We ran PBEsol on FeCoNi3 (No. 160) and found that its mean atomic volume is 10.5 Å³/atom.

We ran PBEsol+D3(BJ) on LiHg2TlTe4 (No. 121) and found that its mean atomic volume is 32.9 Å³/atom.

When SrReF6 (No. 166) is calculated with SevenNet-0 (machine-learned potential), the mean atomic volume is 14.2 Å³/atom.

When Hf3Zr2VN6 (No. 156) (+1% (0001) biaxial strain) is calculated with r²SCAN+D3(BJ), the mean atomic volume is 11.3 Å³/atom.

We ran PBEsol on La2SbSe (P4/mmm) and found that its mean atomic volume is 30.6 Å³/atom.

When TbTe (No. 225) (-1% (110) biaxial strain) is calculated with PBEsol, the mean atomic volume is 28.7 Å³/atom. In experiments on unstrained TbTe (Fm-3m), the volume is 28.40 Å³/atom (diffraction).

When Au2Ag3 (No. 166) is calculated with SevenNet-l3i5 (machine-learned potential), the mean atomic volume is 18.0 Å³/atom.

We ran LDA on RhCo4Ni (No. 156) and found that its mean atomic volume is 10.8 Å³/atom.

We ran r2SCAN on Ba3As2S8 (No. 164) (-0.75% (0001) biaxial strain) and found that its mean atomic volume is 26.7 Å³/atom.

We ran PET-OMat-S (machine-learned potential) on Ti5Ni4Pt (No. 123) and found that its mean atomic volume is 14.0 Å³/atom.

We ran r²SCAN+D3(BJ) on SnGe2SSe5 (No. 8) (+1.6% (001) biaxial strain) and found that its mean atomic volume is 24.0 Å³/atom.

We ran SevenNet-0 (machine-learned potential) on Nb2Co3Cu (No. 166) and found that its mean atomic volume is 13.0 Å³/atom.

When Ba2Mg2Sb3 (No. 12) (-0.5% uniaxial deformation along [001]) is calculated with PET-OMat-S (machine-learned potential), the mean atomic volume is 35.0 Å³/atom.

When C24H22N2O4 (No. 2) is calculated with HSE06+D3(BJ), the mean atomic volume is 9.2 Å³/atom. Experimentally, it has a volume of 9.49 Å³/atom (293 K, diffraction).

We ran HSE06+D3 on MgV2O2F8 (No. 12) (-1% (001) biaxial strain) and found that its mean atomic volume is 14.1 Å³/atom.

When Ta6MoW4Ru (No. 44) is calculated with r2SCAN, the mean atomic volume is 16.6 Å³/atom.